First-principles data

Crystal & Space group & System & Theory & Remark & Result & experimental value \\
\hline
tetragonal Ru$_{4}$VSc$_{3}$ & P4/mmm & (110) surface, 8.8 Å thick layer & r2SCAN+SOC & doubtful: it includes the strain energy of another functional's geometry & surface formation energy 2.2 J m-2 & - \\
tetragonal Sn$_{2}$V$_{5}$Ti & P-4m2 & - & r2SCAN meta-GGA & - & unit-cell parameter a 5.019 Å; lattice constant c 4.907 Å & - \\
rhombohedral Cr$_{2}$MnGeS$_{6}$ & R3 & neutral $\mathrm{Cu_{i}}$ defect, 30-atom host supercell, chemical potentials taken from the elemental phases & r2SCAN meta-GGA & - & defect formation enthalpy ΔH$_{f}$ 0.3 eV & - \\
rhombohedral AlInTe$_{3}$ & R3m & $\mathrm{Hg_{Al}}$ defect, 1 of 7 replaced & DFT-LDA & doubtful: the result may have an error that comes from the set-up or the analysis & DOS near E$_{F}$ (about ±0.4 eV) 0.389 states/eV per atom & - \\
triclinic PtTeSe$_{4}$ & P-1 & 2D form, N = 3 layers & rVV10 & doubtful: the gap is so narrow that the bands may be inverted & harmonic average of the effective mass of holes over crystal directions 0.431 m₀ & - \\
tetragonal ZnCaSr$_{3}$Ba & I4/mmm & - & DFT-LDA & - & volume 38 Å³/atom & - \\
tetragonal Ru$_{2}$ZrHfLa$_{4}$As$_{4}$O$_{4}$ & I-42m & - & DFT (PBEsol) & - & ΔE$_{f}$ -2.0 eV per atom & - \\
rhombohedral Ni$_{4}$Ti$_{3}$ & R-3 & $\mathrm{Bi_{Ti}}$ defect, 1 of 12 replaced & DFT-LDA & doubtful: the cells may differ in a second way, such as a distortion that only some of them made, so their differences needn't come from the stated change & DOS near E$_{F}$ (about ±0.4 eV) 0.780 states/eV per atom & - \\
3R-GaSe & - & $\mathrm{B_{Ga}}$ defect (site 2 of 2), 1 of 14 replaced & r2SCAN+D3(BJ) & - & calculated maximum gap around the Fermi energy 1.497 eV; calculated energy gap between occupied and unoccupied states 1.497 eV & undoped GaSe (R3m): band gap = 2.0 eV \\
tetragonal VGdO$_{4}$ & I4$_{1}$/a & - & HSE12s & - & net magnetization 1.2 μB/atom & - \\
rock-salt PuSb & - & (110) surface, 10.9 Å thick layer & BLYP & doubtful: it includes the strain energy of another functional's geometry & surface formation energy 0.7 J m-2 & - \\
WV2IrO8 & Imm2 & (010) surface, 9.9 Å film & r2SCAN meta-GGA & - & DOS near E$_{F}$ (about ±0.2 eV) 0.216 states/eV per atom; degree of spin polarisation around E$_{F}$ 99.87 %; largest atomic spin magnetic moment 1.230 μ_B & - \\